First-principles data

ordered AlP0.25As0.75 [I-42m, tetragonal] was studied in PBEsol, where its bulk modulus K equals 76 GPa.
AgCuIn2 [Pmm2] was studied in PBEsol, where its bulk modulus K equals 77 GPa.
Within PBEsol, NbMoCSi [P3m1] is found to have a bulk modulus K of 240 GPa.
Within PBEsol, GaYN2 [P-4m2, tetragonal] ((001) plane strained biaxially by -1%) is found to have a bulk modulus K of 142 GPa.
Within PBEsol, B2AlP2As [P3m1, trigonal] is found to have a bulk modulus K of 108 GPa.
Within PBEsol, TaHf2C3 [P-3m1, trigonal] is found to have a bulk modulus K of 285 GPa.
Within PET-OMat-S (machine-learned potential), GaBP2 [P3m1, trigonal] is found to have a bulk modulus K of 102 GPa.
Within PBEsol, ScAlN2 [R3m] is found to have a bulk modulus K of 166 GPa.
LiAsCl6 [R-3, rhombohedral] was studied in PET-MAD-S 1.6+D3(BJ) (machine-learned potential), where its bulk modulus K equals 22 GPa.
InTi2B [P63/mmc, hexagonal] was studied in r2SCAN, where its bulk modulus K equals 111 GPa.
Within PET-MAD-S 1.6 (machine-learned potential), ordered Ta0.75Nb0.25C [Pm-3m, cubic] is found to have a bulk modulus K of 252 GPa.
Within LDA, BiBaLi [P63/mmc, hexagonal] is found to have a bulk modulus K of 33 GPa.
2H-stannic sulfide (pressurized to 3 GPa) was studied in PBE+D3(BJ), where its bulk modulus K equals 59 GPa. When SnS2 (P-3m1) at ambient pressure is measured, the bulk modulus is 27.9 GPa.
Ag [Fm-3m] was studied in PBEsol, where its bulk modulus K equals 120 GPa. As measured, it has a bulk modulus of 103 GPa (fcc, polycrystal).
Within r2SCAN, Zr2MoC2N [P3m1, trigonal] is found to have a bulk modulus K of 260 GPa.
ScRbS2 [R-3m, rhombohedral] was studied in PBEsol, where its bulk modulus K equals 52 GPa.
w-boron nitride [P63mc, hexagonal] was studied in PET-OMAD-S (machine-learned potential), where its bulk modulus K equals 365 GPa. Measurements on BN (P63mc) find a bulk modulus of 400 GPa (wurtzite, 300 K).
Si3C5 [P-43m] was studied in LDA, where its bulk modulus K equals 259 GPa.
NbHfC2 [P4/mmm, tetragonal] was studied in r2SCAN, where its bulk modulus K equals 278 GPa.
Within optB88-vdW, V2CN [P-6m2, hexagonal] is found to have a bulk modulus K of 257 GPa.
Within PET-OMAD-S (machine-learned potential), AlB2-type tantalum diboride is found to have a bulk modulus K of 268 GPa. When it is measured, the bulk modulus is 336.3 GPa (AlB2-type hexagonal, powder, equation of state from high-pressure X-ray diffraction).
Li2O (dilithium oxide) [Fm-3m, cubic] was studied in PBE, where its bulk modulus K equals 80 GPa. As measured, it has a bulk modulus of 90 GPa (anti-fluorite).
Within PBEsol, HfZr3N4 [I4/mmm] is found to have a bulk modulus K of 274 GPa.
Within PBEsol, NaCl-type calcium monoselenide is found to have a bulk modulus K of 52 GPa. Experiment gives it a bulk modulus of 51 GPa.
IrPtAg2 [P4/mmm] was studied in PBEsol, where its bulk modulus K equals 204 GPa.
PbMgSe2 [P4/mmm, tetragonal] was studied in PBEsol, where its bulk modulus K equals 57 GPa.
Within PBE, ZnTe [F-43m] is found to have a bulk modulus K of 43 GPa. In experiments on it, the bulk modulus is 51 GPa (zincblende).
ordered Mg0.75Zn0.25O [Pm-3m, cubic] was studied in PBEsol, where its bulk modulus K equals 168 GPa.
Within MACE-MPA-0 (machine-learned potential), CuGaS2 [R-3m] is found to have a bulk modulus K of 71 GPa. As measured, CuGaS2 (chalcopyrite, I-42d) has a bulk modulus of 96 GPa.
rock-salt KBr [Fm-3m] (at 6 GPa) was studied in PBE, where its bulk modulus K equals 39 GPa. In experiments on KBr (Fm-3m) at ambient pressure, the bulk modulus is 14.8 GPa.
Within PBEsol, SnCuAg [F-43m, cubic] is found to have a bulk modulus K of 93 GPa.
AlIn2P2As [P3m1, trigonal] was studied in MACE-MPA-0 (machine-learned potential), where its bulk modulus K equals 68 GPa.